At the GGA-PBE level, tantalum nitride (TaN) (space group P63/mmc) shows a volume of 10.6 Å³/atom. In the lab, TaN (P63/mmc) shows a volume of 9.89 Å³/atom (diffraction).
According to GGA-PBEsol, YMnSi (space group P4/nmm) (remark: without LO-TO splitting) has a highest zone-center phonon frequency of 365 cm-1.
At the MACE-MPA-0 (machine-learned potential) level, MnFePtNi (space group Pmm2) (-1.5% biaxial strain in the (001) plane, other dimensions held) shows an energy relative to the unstrained cell of 8.695 meV/atom and a mean in-plane stress, positive in tension of -7.239 GPa.
At the WC level, In3GaTe2Se2 (space group F222) (at 4.5 GPa) shows a volume of 24.2 Å³/atom.
At the HSEsol level, CsNa2CuSe2 (space group P4mm) (on the lattice of CsNa2CuTe2) shows a calculated smallest direct gap of 1.390 eV.
At the GGA-PBE level, MnFe6Pt (space group Cmmm) (at 1.5 GPa) shows a net magnetic moment of 2.14 μB/atom.
At the GGA-PBE level, Sr2PbSn3O9 (space group P4/mmm) (at 4.5 GPa) shows a volume of 13.8 Å³/atom.
According to GGA-PBEsol, In2GaAlO6 (space group R3) (-3% biaxial strain in the (0001) plane) has a strain normal to the (0001) plane of 2.569 %.
At the GGA-PBE level, CaSrTi2O6 (space group Pmm2) (remark: doubtful) shows a hole mass (harmonic mean over directions) of 1.337 m_e.
According to MEAM (force field), titanium nitride (TiN) (+0.75% uniaxial strain along [111]) has a volume of 9.6 Å³/atom. When unstrained TiN (Fm-3m) is measured, the volume is 9.51 Å³/atom (diffraction).
According to SevenNet-0 (machine-learned potential), SrNbAsS6 (space group P312) has a lowest optical phonon at the zone centre (negative if imaginary) of -66.36 cm⁻¹.
According to PBEsol+U, Pb3SnTi2O9 (space group P4mm) has a mean electron effective mass of 0.49 m_e.
At the GGA-PBEsol level, Sn3SSe2 (space group P-3m1) (on the lattice of Pb3SSe2) shows a density of states within about 0.2 eV of the Fermi level of 0.415 states/eV per atom.
According to GGA-PBEsol, CaTaSbO6 (space group F-43m) has a mean electron effective mass of 0.37 m_e.
According to PET-OMat-S (machine-learned potential), CdPbTe2 (space group R3m) has an elastic constant C11 of 32.19 GPa, an elastic constant C12 of 20.76 GPa, an elastic constant C13 of 20.38 GPa, an elastic constant C33 of 39.88 GPa and an elastic constant C44 of -3.39 GPa.
At the GGA-PBEsol level, a free-standing 2D crystal of WNbSSe3 shows a mean distance to the nearest neighbour of 2.479 Å, a height between the outermost atoms of 3.384 Å, a lattice constant a of 3.321 Å, a lattice constant b of 5.759 Å and a mean distance from the Nb site to its 6 nearest neighbours of 2.548 Å.
According to GGA-PBEsol, AuCuSn2 (space group P-3m1) (-3% uniaxial strain along [0001]) (remark: doubtful) has an energy relative to the unstrained cell of 9.597 meV/atom.
At the GGA-PBEsol level, W3Ru2Si10 (space group C2/m) shows a density of states within about 0.4 eV of the Fermi level of 0.202 states/eV per atom.
According to MACE-MPA-0 (machine-learned potential), CuZr (space group Cm) (+3% biaxial strain in the (010) plane, other dimensions held) has an energy relative to the unstrained cell of 20.32 meV/atom and a mean in-plane stress, positive in tension of 5.804 GPa.
At the PBE+D3(BJ) level, LiBiO2 (space group R-3m) shows a volume of 13.5 Å³/atom. In the lab, LiBiO2 (Ibam) shows a volume of 14.51 Å³/atom (diffraction).
According to GGA-PBE, ferroelectric lithium tantalate (space group R3c) (-2.4% biaxial strain in the (0001) plane) has a static dielectric constant of 36.6. When unstrained LiTaO3 (R3c) is measured, the static permittivity is 43 (298 K).
According to GGA-PBEsol, Hf2GeSiO8 (space group I-4) (remark: doubtful) has a formation energy of -3.00 eV/atom.
According to GGA-PBE, AlFe2Si (space group Fm-3m) has a density of states within about 0.2 eV of the Fermi level of 0.766 states/eV per atom and a mean Fermi velocity of 3.242 10⁵ m/s.
According to GGA-PBE, Li2BiNbO6 (space group R-3) has a hole mass (harmonic mean over directions) of 2.251 m_e.
According to mBJ, Ga2Al2SnO8 (space group C2/m) (+3% uniaxial strain along [001], other dimensions held) has a hole mass (harmonic mean over directions) of 3.229 m_e.
According to PET-OMAD-S (machine-learned potential), TaNbMo4P6 (space group Cm) (-1.5% biaxial strain in the (100) plane) has an energy relative to the unstrained cell of 7.788 meV/atom and a mean in-plane stress, positive in tension of -5.614 GPa.
At the GGA-PBEsol level, ordered Ga0.5Al0.5As (space group P3m1) shows a volume of 22.8 Å³/atom.
According to GGA-PBEsol, CoNiSi2 (space group Pmn21) has a formation energy of -0.62 eV/atom.
At the PET-MAD-S 1.6 (machine-learned potential) level, rock-salt titanium carbide (space group Fm-3m) shows a formation energy of -1.05 eV/atom. Measurements on it find a formation enthalpy of -184.1 kJ/mol, or -0.954 eV/atom (298.15 K, oxygen bomb calorimetry).
At the rev-vdW-DF2 level, Sc2BiO4I (space group P4/mmm) shows a hole mass (harmonic mean over directions) of 0.886 m_e.
At the GGA-PBEsol level, B2NP (space group R3m) (+2.4% uniaxial strain along [0001], other dimensions held) shows a lowest optical phonon at the zone centre (negative if imaginary) of 295.6 cm⁻¹.
According to GGA-PBEsol, TiMo2Co2Si3 (space group Cmcm) (at 4 GPa) has a volume of 12.6 Å³/atom.